Calculated properties

crystal  symmetry  system  functional  remark  result  measured
bare Cu(111)  -  reaction [C2H3O2]* + MoCl5 → Cl* + [C2H3O2]MoCl4* at a full inhibitor layer of acetic acid (bound by AcOH → C2H3O2* + ½ H2; 6.7 per nm²), 1.48 nm² cell  r2SCAN+rVV10  an unconfirmed saddle  d(Mo–O) of the reacting pair at the TS 2.70 Å; d(Mo–Cl) of the reacting pair at the TS 2.29 Å; d(Cl–Cu) of the reacting pair at the TS 4.74 Å  -
cubic RuAl  #221  suspended (110)-oriented film, 0.63 nm in thickness,, 3 atomic layers, with 7.9 F atoms/nm² adsorbed in an ordered layer on the top face, 300 K, current along [1-10]  RPBE on rescaled r2SCAN geometries  not checked against measurements  G$_{ball}$/W (ΔE$_F$ = -0.2 eV) 7.70 G₀/nm; G$_{ball}$/W (ΔE$_F$ = -0.1 eV) 6.54 G₀/nm; G$_{ball}$/W (ΔE$_F$ = +0.1 eV) 3.95 G₀/nm; G$_{ball}$/W (ΔE$_F$ = +0.2 eV) 3.92 G₀/nm  -
amorphous In-Ga-Zn-O (In:Ga:Zn = 2:1:3)  -  In atom (bonded to 6 O at 2.09 to 2.36 Å), defect-free, quenched sample 1  LAK on r2SCAN geometries  such values missed their lab check, which had only other elements; a learned potential made the glass; the sign means little, as η is near 1  QCC C_Q for In-115 -176 MHz  -
amorphous indium-gallium oxide (3:1 In:Ga)  -  Ga atom (bonded to 5 O; 3.90 Å from the defect) at an O vacancy holding one H (charge -1; as H on metal; the missing O was bonded to 1 In and 2 Ga; nearest metals Ga at 1.7 Å, Ga at 1.9 Å, In at 2.0 Å, In at 3.2 Å and Ga at 3.2 Å)  DFT (r2SCAN)  not checked against measurements; a learned potential made the glass; it may ionize in a larger cell; metals trap two of the electrons, and in HSE06 such forms are almost never as stable as charge +1; without the cell's charged background, about 0.2 eV higher per unit of positive charge; with the core hole its sign may differ  initial-state contribution to the Ga 1s binding energy shift from the average over Ga atoms in the defect-free film -0.25 eV; ΔE$_B$(Ga 1s, initial state) with respect to the same site in the defect-free cell -0.04 eV  -
zinc blende GaN with Y on 50% of the cation sites  -  stress-free, one quasi-random Ga24Y24N48 cell  DFT (r2SCAN)  the same calculation in HSE06 missed its lab check  calculated bandgap (counting any defect levels) 2.05 eV  -
Ru(10$\bar{1}$5): cyclo[CCHCHCHCHCH]* → cyclo[CCCHCHCHCH]* + H*  -  -  harmonic transition-state theory on r2SCAN+rVV10//rev-vdW-DF2  the same calculation in rev-vdW-DF2 missed its lab check on barriers  log10 k$_f$(200 °C) in s⁻¹ 5.8; log10 k$_f$(300 °C) in s⁻¹ 7.1; log10 k$_f$(400 °C) in s⁻¹ 8.1; common logarithm of the rate constant of the back reaction in s⁻¹ per site, at 300 °C and unit coverages 7.3  -
single W atom on S-deficient freestanding monolayer 1T-HfS$_2$, with a closest pair of S atoms removed from the top and bottom surfaces  -  -  rev-vdW-DF2 on r2SCAN+rVV10 geometries  not checked against measurements  barrier to cross the sheet from its landing position 1.39 eV  -
bare Mo(110) surface  -  Cl atom (bonded to 3 Mo of the surface; one of 2 alike) of the adsorbed product of the step MoO2Cl* → MoO2* + Cl* (earlier: MoO2Cl2 dissociates at its bond to Cl), coverage 0.89 per nm²  RPBE ΔSCF on r2SCAN+rVV10 geometries  not checked against measurements; the product may have lower forms  Cl 2p3/2 core-electron binding energy shift (ΔCEBE) relative to Cl bound to Mo in an isolated MoO$_2$Cl$_2$ molecule once the adsorbate-free substrate's work function is added -2.53 eV  -
rebonded SB-stepped Si(001)-2×1 surface (otherwise bare)  -  reaction Cl* + H* → HCl(g) (recombinative desorption) at two neighbouring rebonded atoms at a step's foot (Si-Cl and Si-H), 4.73 nm² cell  rev-vdW-DF2//r2SCAN+rVV10  r2SCAN+rVV10 missed its lab check on barriers; a structure isn't fully relaxed; no saddle was found; other bonds change too; the steps were kept buckled, though a level form with spins is lower in some methods  activation barrier 2.84 eV  -
gas-phase reaction Ir(iPr-amd)3 + H2O → Ir(OH)(iPr-amd)2 + HiPr-amd  -  iPr-amd: N,N'-diisopropylacetamidinato  ωB97M-V//PBE0-D3(BJ)  not checked against measurements; the saddle lies below the separated products; the barrier from the reactants' complex may be much higher  ΔH‡ (298 K), one step, relative to separated reactants 85.0 kJ mol⁻¹; ΔG‡ (298 K, 1 bar), one step, relative to separated reactants 131 kJ mol⁻¹; ΔG‡ (500 K, 1 bar), one step, relative to separated reactants 163 kJ mol⁻¹; ΔG‡ (700 K, 1 bar), one step, relative to separated reactants 195 kJ mol⁻¹  -
cleavage of the bond between Al and CH$_3$CH(CH$_2$)CH$_3$ in CpAl(CH$_3$CH(CH$_2$)CH$_3$)2* yielding CpAl(CH$_3$CH(CH$_2$)CH$_3$)* + CH$_3$CH(CH$_2$)CH$_3$* on the Al/Co-terminated CoAl(110) slab  -  -  r2SCAN+rVV10//rev-vdW-DF2  this method puts whole depositions too far uphill; the program warned about an electronic state; the slab's lower magnetic state isn't used  reaction energy at infinite separation of the adsorbed species -0.65 eV  -
amorphous InGaZnO$_4$ generated with a cooling rate of 270 K/ps  -  In atom (neighbours O at 2.10, 2.11, 2.12, 2.12 and 2.29 Å; nearest metal Ga at 3.33 Å; 2.24 Å from the defect) at an O vacancy (charge +2; the missing O was bonded to 3 In and 1 Ga; nearest metals In at 2.0 Å, In at 2.2 Å, Ga at 2.8 Å, In at 2.8 Å and In at 3.5 Å)  DFT (r2SCAN)  such values missed their lab check, which had only other elements; a learned potential made the glass; the structure isn't a minimum in HSE06; includes a lasting rearrangement of the glass  QCC C_Q for In-115 173 MHz; η$_Q$ 0.86  -
interstitial O in the Pt(111) subsurface  -  2.1 O atoms/nm², most stable site up to 2.15 Å deep  RPBE on rescaled rev-vdW-DF2 geometries  the same calculation in rev-vdW-DF2 missed its lab check on pure metals  absorption energy (O referenced to gas-phase H$_2$O − H$_2$, negative = exothermic) 4.07 eV; E$_{rel}$ with respect to O_ads 2.64 eV  -
tBuCOOH adsorbed on hydroxylated monoclinic HfO2(-111), with 2.3 terminal OH and 2.3 bridging OH per nm²  -  coverage 0.76 per nm², intact  r2SCAN+rVV10  at best metastable, as a reacted form is lower in r2SCAN+rVV10  adsorbate net charge from Bader analysis -0.03 e; vacuum energy level shift on adsorption -0.39 eV  -
2H-MoTe2  P63/mmc  Zr on Mo's site  r2SCAN+rVV10  -  QTAIM charge of the Zr atom with the defect in the 0 charge state 1.58 e; QTAIM charge of the Zr atom with the defect in the -1 charge state 1.56 e; QTAIM charge of the Zr atom with the defect in the -2 charge state 1.53 e  -
cubic LiRhAl$_2$  #225  -  DFT (r2SCAN)  -  lattice parameter a 5.995 Å  a = 5.977 Å (diffraction)
polar orthorhombic Hf$_{0.5}$Zr$_{0.5}$O$_2$ with Ce substituting for 12.5% of the cations  -  (001) film at 0% biaxial strain, one quasi-random Hf14Zr14Ce4O64 cell, single domain, axis 1 the long one and 3 along the polarization as counted from fluorite  DFT (PBEsol)  not checked against measurements  elastic modulus C44 79 GPa; elastic modulus C55 77 GPa; elastic modulus C66 111 GPa  -
the reaction RhH(CO)2* + H* → Rh(CO)2* + H2* on Rh(111)  -  -  rev-vdW-DF2  this method missed its lab check; the barrier may be too low, as DFT didn't follow the whole path  activation energy relative to the separately adsorbed reactants 1.14 eV  -
β-Si3N4(0001) with 6.0 NH2 and 6.0 NH per nm²  -  surface N atom (bonded to 2 Si, and to Ga of the adsorbate; 1.4 Å below the adsorbate-free surface's top heavy atom) beside the adsorbed product of the step N-H* + GaEt3 → N-GaEt2* + C2H6, coverage 0.67 per nm²  r2SCAN on r2SCAN+rVV10 geometries  the product may have lower forms  ground-state partial charge on N from Bader analysis -2.13 e; q$_{Bader}$(N) with the core hole (hole charge included) -1.63 e  -
the reaction CH3OH* → CH3* + OH* on Si-terminated C49-TiSi2(021) (axes a < c < b)  -  -  harmonic transition-state theory on r2SCAN+rVV10//rev-vdW-DF2  the same calculation in rev-vdW-DF2 missed its lab check on barriers; a structure isn't fully relaxed; a lower path, on which other bonds change too, may exist  log10 k$_f$(200 °C) in s⁻¹ 8.6; log10 k$_f$(300 °C) in s⁻¹ 9.5; log10 k$_f$(400 °C) in s⁻¹ 10.1; common logarithm of the rate constant of the back reaction in s⁻¹ per site, at 300 °C and unit coverages -12.1; log₁₀ of the surface reaction probability per collision from the gas phase at 300 °C -1.9  -
(Zn, Ti)-codoped w-AlN with Zn on 12.5% and Ti on 12.5% of cation sites  -  stress-free, one quasi-random Al36Zn6Ti6N48 cell, uniform polarization reversal through the layered hexagonal structure  DFT-LDA  not checked against measurements  energy barrier for polarization reversal 124.8 meV per formula unit; end-point energy difference of the switching path (final minus initial) at fixed dopant arrangement -4.2 meV per formula unit; P$_s$ along c (ΔP/2) 130.2 μC/cm2  -
dissociation of SiClF* into SiF* and Cl* on Si-terminated hexagonal MoSi$_2$(10$\bar{1}$1)  -  -  harmonic transition-state theory on RPBE//rev-vdW-DF2  the surface itself rearranges  log10 k$_f$(200 °C) in s⁻¹ 6.8; log10 k$_f$(300 °C) in s⁻¹ 7.8; log10 k$_f$(400 °C) in s⁻¹ 8.5; common logarithm of the rate constant of the back reaction in s⁻¹ per site, at 300 °C and unit coverages 6.3  -
interstitial Zn in amorphous Si$_3$N$_4$  -  charge +2, mean over cells' lowest sites  DFT (r2SCAN)  a learned potential made the glass; the guest binds to a flaw of the glass in some cells  q$_{Bader}$(Zn) 1.17 e; total spin magnetic moment 0 Bohr magnetons  -
GaN  -  Cu$_{Ga}$, charge 0, spin 1, about Cs symmetry, nucleus: Ga with 4 N at 1.91 to 1.95 Å, 3.22 Å from the atom with the most spin, mean of 2 alike  hybrid DFT (HSE06)  the isotropic part lacks core polarization  isotropic hf interaction constant a of ⁶⁹Ga -9.30 MHz; b(⁶⁹Ga) (axial hf term, A∥ = a + 2b) 0.66 MHz  -